First-principles data

orthorhombic CHf$_3$N$_3$Zr (Pmmm, orthorhombic) was studied in MACE-MPA-0 (machine-learned potential) (remark: without LO-TO splitting), where its highest-frequency Γ mode without LO–TO splitting equals 551 cm⁻¹.
orthorhombic Hg$_3$STe$_2$ (Imm2, orthorhombic) was studied in Stillinger-Weber (force field) (remark: without LO-TO splitting), where its highest-frequency Γ mode without LO–TO splitting equals 329 cm⁻¹.
Within MACE-MPA-0 (machine-learned potential), tetragonal Co$_5$MnPt$_2$ (I4/mmm, tetragonal) (remark: without LO-TO splitting) is found to have a highest-frequency Γ mode without LO–TO splitting of 231 cm⁻¹.
Within PET-OMat-S (machine-learned potential), cubic InNbPt (F$\bar{4}$3m, cubic) (remark: without LO-TO splitting) is found to have a highest-frequency Γ mode without LO–TO splitting of 179 cm⁻¹.
Within r2SCAN meta-GGA, tetragonal InRuSc$_2$ (P4/mmm, tetragonal) (remark: without LO-TO splitting) is found to have a highest-frequency Γ mode without LO–TO splitting of 299 cm⁻¹.
tetragonal CuGaV$_2$ (P4/mmm, tetragonal) was studied in PET-OMat-S (machine-learned potential) (remark: without LO-TO splitting), where its highest-frequency Γ mode without LO–TO splitting equals 281 cm⁻¹.
Within DFT (PBEsol), tetragonal Ru$_4$Si$_3$Zr (P4/mmm, tetragonal) (remark: without LO-TO splitting) is found to have a highest-frequency Γ mode without LO–TO splitting of 422 cm⁻¹.
zinc blende Si$_{0.5}$Ge$_{0.5}$ (F$\bar{4}$3m, cubic) (+1.5% uniaxial deformation along [110]) was studied in HSE06 hybrid DFT (remark: without LO-TO splitting), where its highest-frequency Γ mode without LO–TO splitting equals 422 cm⁻¹. In the lab, Si0.5Ge0.5 (diamond-type random alloy, Fd-3m) shows a highest zone-centre phonon of 490 cm⁻¹ (film, 300 K, Raman scattering).
rhombohedral Cl$_6$In$_2$Pb (R3, rhombohedral) was studied in vdW-DF-C09 (remark: without LO-TO splitting), where its highest-frequency Γ mode without LO–TO splitting equals 286 cm⁻¹.
Within r2SCAN meta-GGA, GaB3As3Sb (P3m1) (remark: without LO-TO splitting) is found to have a highest-frequency Γ mode without LO–TO splitting of 664 cm⁻¹.
Hf2Sn (I4/mmm) was studied in N12 (remark: without LO-TO splitting), where its highest-frequency Γ mode without LO–TO splitting equals 157 cm⁻¹.
Within HSE06 hybrid DFT, fluorite-type iron disilicide ((001) in-plane biaxial strain of +1.2%) (remark: without LO-TO splitting) is found to have a highest-frequency Γ mode without LO–TO splitting of 327 cm⁻¹.
Within MACE-MPA-0 (machine-learned potential), full-Heusler MnPd$_2$Sn (remark: without LO-TO splitting) is found to have a highest-frequency Γ mode without LO–TO splitting of 159 cm⁻¹.
Within DFT (PBEsol), orthorhombic CoMoPtTa (Pmmm, orthorhombic) (remark: without LO-TO splitting) is found to have a highest-frequency Γ mode without LO–TO splitting of 250 cm⁻¹.
Within r2SCAN+rVV10, Pb5SnS5Te (P3m1) (-3% biaxial strain in the (11-20) plane) (remark: without LO-TO splitting) is found to have a highest-frequency Γ mode without LO–TO splitting of 248 cm⁻¹.
orthorhombic ordered In$_{0.5}$Al$_{0.5}$As$_{0.75}$P$_{0.25}$ (Amm2, orthorhombic) was studied in DFT (PBEsol) (remark: without LO-TO splitting), where its highest-frequency Γ mode without LO–TO splitting equals 386 cm⁻¹.